DFT results

(10-11)-oriented In<sub>3</sub>Pd<sub>3</sub>RhZn surface (R-3m, No. 166) by r²SCAN -> surface energy σ 1.0 J/m2
NiBe (Pm-3m) by r2SCAN with the RPA's correction -> average E<sub>f</sub> of a set of vacancies after RPA correction 1.08 eV
BaO<sub>4</sub>Sn<sub>3</sub> (P-62c, No. 190) by r²SCAN -> G 23 GPa, modulus of elasticity in tension 58 GPa
(1 1 2)-oriented ordered HfOs<sub>2</sub>Sn<sub>0.5</sub>Si<sub>0.5</sub> surface (P4/mmm, No. 123) by r²SCAN -> work function φ 4.4 eV
GaIO<sub>6</sub>Zn (P4<sub>2</sub>nm, No. 102), against: GaN by DD-RSH-CAM -> calculated DD-RSH-CAM band gap 3.99 eV
Cd<sub>2</sub>Sn<sub>7</sub>Te<sub>10</sub> (P-3m1, No. 164) by r²SCAN -> mean atomic volume 33 A^3/atom
Hg6SiAs2S2F6 (P3m1) by r2SCAN+rVV10 -> calculated band gap of the free-standing monolayer 3.16 eV
Mg<sub>4</sub>MnN<sub>6</sub>Ta (C2/m, No. 12) by r²SCAN -> net magnetic moment μ 0.2 μ_B/atom
CaMg<sub>2</sub>N<sub>2</sub> (P-3m1, No. 164) by HSE -> calculated E<sub>gap</sub> 3.3 eV; vs experiment: band gap 3.2 eV (trigonal P-3m1, powder, 300 K, diffuse reflectance)
cubic perovskite GeO<sub>3</sub>Sr by evGW0 from r2SCAN -> minimum vertical QP gap in eigenvalue-only self-consistent GW with fixed W (evGW0) 3.57 eV; vs experiment: smallest direct gap 3.5 eV (cubic perovskite)
HfN (P6<sub>3</sub>/mmc, No. 194) by r²SCAN -> mean atomic volume 12 A^3/atom; vs experiment: HfN (Fm-3m): volume 11.53 Å³/atom (diffraction)
Ge<sub>3</sub>Pt<sub>4</sub> (I-43d, No. 220) by r²SCAN -> net magnetic moment μ 0.0 μ_B/atom
Bi<sub>3</sub>CsHf<sub>11</sub> (C2/m, No. 12) by r2SCAN+rVV10 -> bulk modulus B<sub>0</sub> 50 GPa
AlPSZn (Pmc2<sub>1</sub>, No. 26) by HSE -> calculated minimum direct energy gap 3.08 eV
(0 0 1)-oriented In<sub>2</sub>Se<sub>5</sub> surface (C2/m, No. 12) by r2SCAN+rVV10 (remark: perhaps lowered by a distortion) -> surface energy σ 0.2 J/m2
CsCuP<sub>2</sub>S<sub>6</sub> (I4/mcm, No. 140) by r²SCAN -> calculated E<sub>gap</sub> 1.4 eV